DFT results

La2IrSi3 (space group P6/mmm) by PBE -> E_f -0.91 eV per atom
tetragonal As2V4Zr (space group P4_2/mnm) by PBEsol -> E_f -0.53 eV per atom
K7Mn7Sb3O18 (space group P-1) by r²SCAN+U -> E_f -1.87 eV per atom
zircon-type HfO4Si by r²SCAN0 -> E_f -3.53 eV per atom [experimental value: formation enthalpy = -2050 kJ/mol, or -3.542 eV/atom (powder, 298 K, drop solution calorimetry)]
orthorhombic Hf2O7Y2 (space group Amm2) by r2SCAN -> E_f -3.74 eV per atom
Na2CoSe2 (space group Ibam) by r²SCAN+rVV10 -> E_f -0.88 eV per atom
monoclinic CoCs3NiO5 (space group P2_1/m) by r2SCAN -> E_f -1.36 eV per atom
orthorhombic Ca6Hg3Ni (space group Immm) by r2SCAN -> E_f -0.36 eV per atom